Calculated properties

We ran DFT-PBEsol on rhombohedral perovskite potassium metaniobate (+0.5% uniaxial strain along [0001]) (remark: without LO-TO splitting) and found that its highest Γ-point phonon frequency is 572 cm⁻¹. As measured, unstrained KNbO3 (R3m) has a highest zone-centre phonon of 600 cm⁻¹ (A1(TO) frequency).
We ran DFT-PBEsol on AlGaSc2N4 [R3m] (remark: without LO-TO splitting) and found that its highest Γ-point phonon frequency is 706 cm⁻¹.
We ran PET-OMAD-S (machine-learned potential) on ordered Hg0.5Zn0.5S [P3m1] (remark: without LO-TO splitting) and found that its highest Γ-point phonon frequency is 324 cm⁻¹.
We ran DFT-PBE on perovskite caesium cadmium fluoride (remark: without LO-TO splitting) and found that its highest Γ-point phonon frequency is 334 cm⁻¹.
When MoHfN [P3m1] is calculated with PET-OMat-S (machine-learned potential) (remark: without LO-TO splitting), the highest Γ-point phonon frequency is 538 cm⁻¹.
When Zn2SrP2 [P-3m1] is calculated with DFT-PBEsol (remark: without LO-TO splitting), the highest Γ-point phonon frequency is 299 cm⁻¹. Experimentally, Zn2SrP2 (P-3m1) has a highest zone-centre phonon of 313 cm⁻¹ (film, Raman).
We ran DFT (LDA) on ZrSb [Fm-3m] (remark: without LO-TO splitting) and found that its highest Γ-point phonon frequency is 212 cm⁻¹.
We ran MACE-MPA-0 (machine-learned potential) on BaLi5 [P6/mmm] (remark: without LO-TO splitting) and found that its highest Γ-point phonon frequency is 337 cm⁻¹.
We ran DFT (LDA) on cubic barium dichloride [Fm-3m] (remark: without LO-TO splitting) and found that its highest Γ-point phonon frequency is 175 cm⁻¹.
When Al5Mo3 [P4/mmm] is calculated with DFT-PBEsol (remark: without LO-TO splitting), the highest Γ-point phonon frequency is 369 cm⁻¹.
When scheelite-type barium molybdate(VI) is calculated with DFT-PBEsol (remark: without LO-TO splitting), the highest Γ-point phonon frequency is 886 cm⁻¹. When BaMoO4 (I41/a) is measured, the highest zone-centre phonon is 892 cm⁻¹ (spontaneous Raman).
We ran DFT-PBEsol on Ga2Y [P6/mmm] (+3.6% biaxial strain in the (0001) plane) (remark: without LO-TO splitting) and found that its highest Γ-point phonon frequency is 240 cm⁻¹.